We ran GGA-PBEsol on LaAuGa6 [P4/mmm] (+2% biaxial strain in the (100) plane) (remark: without LO-TO splitting) and found that its highest zone-center phonon is 247 cm⁻¹.
When Ti3Pt3Ge2Sn [I-4m2] is calculated with r²SCAN (remark: without LO-TO splitting), the highest zone-center phonon is 287 cm⁻¹.
We ran MACE-MPA-0 (machine-learned potential) on Au2Pt [Immm] (in the unit cell of Rh2Pt) (remark: without LO-TO splitting) and found that its highest zone-center phonon is 191 cm⁻¹.
We ran r²SCAN on Zn6SeTe5 [P-4m2] (remark: without LO-TO splitting) and found that its highest zone-center phonon is 210 cm⁻¹.
We ran r2SCAN+D3(BJ) on Mo3S3Se2Te [Cm] ((001)-plane biaxial strain: +1.5%, cell clamped out of plane) (remark: without LO-TO splitting) and found that its highest zone-center phonon is 420 cm⁻¹.
When N2SeS2O2 [C2/c] (0.5 GPa) is calculated with r2SCAN+D3(BJ) (remark: without LO-TO splitting), the highest zone-center phonon is 1212 cm⁻¹.
When CaCl2 [R-3m] is calculated with rev-vdW-DF2 (remark: without LO-TO splitting), the highest zone-center phonon is 233 cm⁻¹.
We ran GGA-PBEsol on ZnIn2Se4 [P-42m] (biaxially strained by -2% in the (001) plane) (remark: without LO-TO splitting) and found that its highest zone-center phonon is 219 cm⁻¹.
We ran PET-OMat-S (machine-learned potential) on MgHg2ZnS4 [R3m] (remark: without LO-TO splitting) and found that its highest zone-center phonon is 351 cm⁻¹.
When Ba2NiLi [R3m] is calculated with GGA-PBEsol (remark: without LO-TO splitting), the highest zone-center phonon is 340 cm⁻¹.
When Au2CuAl [P4/mmm] is calculated with GGA-PBEsol (remark: without LO-TO splitting), the highest zone-center phonon is 224 cm⁻¹.
When MgZrTiO5 [Cmc2_1] (4 GPa) is calculated with GGA-PBEsol (remark: without LO-TO splitting), the highest zone-center phonon is 762 cm⁻¹.
We ran N12 on HgZn3STe3 [R3m] (remark: without LO-TO splitting) and found that its highest zone-center phonon is 304 cm⁻¹.
We ran Stillinger-Weber (force field) on ordered Cd0.25Hg0.75S0.5Te0.5 [R3m] (remark: without LO-TO splitting) and found that its highest zone-center phonon is 328 cm⁻¹.
We ran HSE on powellite (CaMoO4) ([110] axis strained uniaxially by +3%) (remark: without LO-TO splitting) and found that its highest zone-center phonon is 924 cm⁻¹. In the lab, unstrained CaMoO4 (I41/a) shows a highest zone-centre phonon of 877 cm⁻¹ (Raman spectroscopy).
When CuAu-ordered CuAlS2 is calculated with r²SCAN (remark: without LO-TO splitting), the highest zone-center phonon is 458 cm⁻¹. Measurements on CuAlS2 (I-42d) find a highest zone-centre phonon of 446 cm⁻¹ (single crystal, 300 K, Raman scattering).
We ran GGA-PBEsol on MgLu2GeO6 [R3] (remark: without LO-TO splitting) and found that its highest zone-center phonon is 661 cm⁻¹.
We ran r²SCAN on Fe4Pt5 [I4/mmm] (remark: without LO-TO splitting) and found that its highest zone-center phonon is 219 cm⁻¹.
When α-quartz SiO2 [P3221] (+4.5% shear strain between [1-100] and [0001]) is calculated with non-SCC DFTB (tight binding) (remark: without LO-TO splitting), the highest zone-center phonon is 1206 cm⁻¹. When unstrained SiO2 (P3221) is measured, the highest zone-centre phonon is 1157 cm⁻¹ (1.5 K, infrared reflectivity fit).
When ScHf4Cu [P4/mmm] is calculated with GGA-PBEsol (remark: without LO-TO splitting), the highest zone-center phonon is 150 cm⁻¹.
When InGaBP3 [Cm] is calculated with GGA-PBEsol (remark: without LO-TO splitting), the highest zone-center phonon is 688 cm⁻¹.
When LiAgSe [F-43m] is calculated with MACE-MPA-0 (machine-learned potential) (remark: without LO-TO splitting), the highest zone-center phonon is 191 cm⁻¹.
We ran PBEsol+SOC on Mg2C [Fm-3m] (remark: without LO-TO splitting) and found that its highest zone-center phonon is 406 cm⁻¹.
We ran PET-OMAD-S (machine-learned potential) on HfYB4 [Pmmm] (remark: without LO-TO splitting) and found that its highest zone-center phonon is 770 cm⁻¹.